{"formula": "Sn3ZrV2C5", "sg": "P63/mmc", "xc": "PBE", "largest single-site spin moment (m_max) [μ_B]": 0.440}
{"formula": "Zn₂CrFe₃O₈", "sg": "R-3m, rhombohedral", "xc": "PBE+U", "largest single-site spin moment (m_max) [μ_B]": 4.290}
{"formula": "Co₂Cu₂As", "sg": "P2, monoclinic", "xc": "PBE", "largest single-site spin moment (m_max) [μ_B]": 1.050}
{"formula": "MnSe", "sg": "I-4m2", "case": "+2% biaxial strain in the (110) plane, other dimensions held", "xc": "HSE06", "largest single-site spin moment (m_max) [μ_B]": 4.364}
{"formula": "shandite Co₃Sn₂S₂", "case": "under biaxial strain of -1% in the (0001) plane", "xc": "HSE06", "largest single-site spin moment (m_max) [μ_B]": 0.499, "experimental value": "unstrained Co3Sn2S2 (rhombohedral shandite-type kagome, R-3m): ordered moment = 0.269 μB (for Co, 2 K, neutron powder diffraction)"}
{"formula": "Hf₄Nb₅Fe₄Sn", "sg": "I4/mcm, tetragonal", "xc": "PBE", "largest single-site spin moment (m_max) [μ_B]": 1.300}
{"formula": "Y₃Co₆Ga₂", "sg": "Im-3m, cubic", "xc": "PBE", "largest single-site spin moment (m_max) [μ_B]": 0.930}
{"formula": "MoCrSi2", "sg": "P21", "case": "-1.6% biaxial strain in the (001) plane", "xc": "PBEsol", "remark": "doubtful", "largest single-site spin moment (m_max) [μ_B]": 0.001}
{"formula": "MoVS2Se2", "sg": "P3m1", "case": "+2.4% biaxial strain in the (0001) plane", "xc": "LDA", "largest single-site spin moment (m_max) [μ_B]": 0.394}
{"formula": "Hg2Mn3VO8", "sg": "P-1", "xc": "PBE+U", "largest single-site spin moment (m_max) [μ_B]": 4.570}
{"formula": "KLaHfRuO₆", "sg": "F-43m, cubic", "xc": "PBEsol", "remark": "doubtful", "largest single-site spin moment (m_max) [μ_B]": 1.357}
{"formula": "paraelectric hexagonal YMnO₃", "sg": "P6₃/mmc, hexagonal", "xc": "PBE", "largest single-site spin moment (m_max) [μ_B]": 3.934, "experimental value": "YMnO3 (hexagonal ferroelectric, P63cm): ordered moment = 3 μB (for Mn, neutron diffraction)"}